LiNbOsGe in F-43m / HSE06 / cell volume per atom: 14.1 Å³ per atom
pyrite-type tin(IV) oxide in Pa-3, cubic / LAK / cell volume per atom: 11.3 Å³ per atom; vs experimental value: SnO2 (P42/mnm): volume = 11.92 Å³/atom (diffraction)